Formula; Space group; Case; measured; Theory; V/N [Å³/atom]
BaCaMo4O8; Amm2; +2.4% uniaxial strain along [001]; -; r²SCAN+SOC; 12.0
TaPd2; Immm; -; volume = 15.36 Å³/atom (diffraction); PET-OMat-S (machine-learned potential); 15.9
strontium magnesium tin nitride SrMg3SnN4; Cm; under biaxial strain of +1.5% in the (001) plane; -; DFT-HSE06; 14.3
Li2CdSnSe2Te2; C2; -; -; DFT-r2SCAN; 29.4
intermetallic Ta2W2Ir; I4/mmm; -; -; r²SCAN+rVV10; 16.3
LiFe2IO6; R3; -; -; DFT-PBEsol; 11.1
MoP2; Fd-3m; -; -; DFT-HSE06; 45.7
molybdenum sulfide MoS3; Imma; under biaxial strain of -1% in the (001) plane; -; DFT-HSE06; 18.8
In2BP3; I-4m2; -1.2% biaxial strain in the (001) plane; -; DFT-PBEsol; 19.8
GeSi7; R3m; -; -; PET-MAD-S 1.6 (machine-learned potential); 20.5
strontium calcium selenide SrCaSe4; P2/c; -; -; HSEsol; 27.7
RbIF2; C2/m; -; -; vdW-DF2; 29.9